Calculations on Eu3Ag3Sb4 [I-43d] with PBE+U yield a volume of 27.9 Å³ per atom.

With GGA-PBE, we obtain for PdPtGe [Pm] a lattice constant a of 6.742 Å, a lattice constant b of 3.536 Å, a lattice constant c of 6.781 Å, a density of 13.27 g/cm³, a mean distance to the nearest neighbour of 2.539 Å and a β of the conventional cell of 119.7 °.

With PET-OMat-S (machine-learned potential), we obtain for δ-Pd2Al3 (+3% biaxial strain in the (11-20) plane) an energy relative to the unstrained cell of 18.60 meV/atom and a mean in-plane stress, positive in tension of 5.759 GPa.

Calculations on K2TaNbO6 [R3m] with GGA-PBE yield a volume of 13.2 Å³ per atom.

Calculations on ScLaBiFeO6 [R3] (+1.6% biaxial strain in the (0001) plane) with GGA-PBEsol yield a lattice constant a of 5.747 Å, a lattice constant c of 13.60 Å, a density of 6.975 g/cm³, a mean distance to the nearest neighbour of 2.088 Å, a shortest distance from O to its first shell of neighbours of 1.954 Å and a longest distance from O to its first shell of neighbours of 2.396 Å.

Calculations on Heusler TiFe2Sn [Fm-3m] (+2.25% shear strain between [001] and [110]) with GGA-PBE yield a mean distance to the nearest neighbour of 2.582 Å, a shortest distance from Fe to its first shell of neighbours of 2.579 Å and a longest distance from Fe to its first shell of neighbours of 2.648 Å.

With MACE-MPA-0 (machine-learned potential), we obtain for Zr4Al2CO [P312] an energy of formation of -1.06 eV per atom.

Calculations on RhAl2Ni [P3m1] with GGA-PBE yield a density of 6.420 g/cm³, a mean distance to the nearest neighbour of 2.463 Å, a lattice constant a of 2.814 Å, a lattice constant c of 8.129 Å and a mean distance from the Al site to its 12 nearest neighbours of 2.730 Å.

With Stillinger-Weber (force field), we obtain for CdZn2Te3 [Cm] (Cm order with 44% unlike pairs) a lowest optical phonon at the zone centre (negative if imaginary) of 54.22 cm⁻¹.

With GGA-PBE, we obtain for SrAl2HfO6 [P4/mmm] (at 6 GPa) a lowest optical phonon at the zone centre (negative if imaginary) of -212.6 cm⁻¹.

Calculations on Li2NiAlO4 [C2/m] with GGA-PBE (remark: doubtful: it includes the strain energy of another functional's geometry) yield an energy of formation of -2.02 eV per atom.

With r²SCAN, we obtain for Mg3Zn2Cd3Te8 [Pm] a hole mass (harmonic mean over directions) of 0.350 m_e.

Calculations on Ga4N3P [P-6m2] with PBE+D3(BJ) yield a calculated band gap of 0.20 eV.

With LDA, we obtain for alpha-quartz GeO2 (+1.2% biaxial strain in the (0001) plane) an energy relative to the unstrained cell of 0.580 meV/atom and a mean in-plane stress, positive in tension of 0.838 GPa.

With GGA-PBEsol, we obtain for Sr6Ru2ZnO12 [C2/m] (-2.4% biaxial strain in the (001) plane) a volume of 13.1 Å³ per atom.

Calculations on CaMgMn2Bi4 [Pmm2] with r²SCAN yield a calculated band gap of 0.00 eV.

Calculations on ordered Ta0.5Nb0.5N [P3m1] with GGA-PBEsol yield a density of states within about 0.2 eV of the Fermi level of 0.247 states/eV per atom and a mean Fermi velocity of 3.303 10⁵ m/s.

With GGA-PBEsol, we obtain for Sn2GeSiO8 [I-4] (+1.6% biaxial strain in the (110) plane) a lattice constant c of 10.87 Å, a density of 6.291 g/cm³, a mean distance to the nearest neighbour of 1.785 Å, a shortest distance from Sn to its first shell of neighbours of 2.052 Å, a longest distance from Sn to its first shell of neighbours of 2.312 Å and a strain normal to the (110) plane of -1.514 %.

With GGA-PBE, we obtain for Sn2Ge2SSe3 [R-3m] a volume of 24.7 Å³ per atom.

Calculations on Hg4SSeTe2 [P2/m] with MACE-MPA-0 (machine-learned potential) (remark: without LO-TO splitting) yield a top optical phonon of 134 cm⁻¹.

With PBE+U, we obtain for Li5VF8 [Cmmm] a largest spin moment on one atom of 1.900 μB.

With PET-OMat-S (machine-learned potential), we obtain for pyrite-type RuS2 [Pa-3] a volume of 15.0 Å³ per atom. As measured, it has a volume of 14.72 Å³/atom (diffraction).

Calculations on LaB6 [Pm-3m] with GGA-PBE yield an energy of formation of -0.56 eV per atom. In the lab, LaB6 (Pm-3m) shows a formation enthalpy of -400 kJ/mol (cubic hexaboride).

Calculations on Si2CGe [P3m1] (+2.25% uniaxial strain along [1-100]) with CHGNet 0.3.0 (machine-learned potential) yield a volume of 14.6 Å³ per atom.